{"formula": "AgAsF6S16", "sg": "C2/c", "xc": "r2SCAN+rVV10", "mean atomic volume [Å³ per atom]": 20.8, "observed": "volume 21.79 Å³/atom (diffraction)"}
{"formula": "Al22Co7O40", "sg": "C2", "xc": "DFT-r2SCAN", "mean atomic volume [Å³ per atom]": 9.5}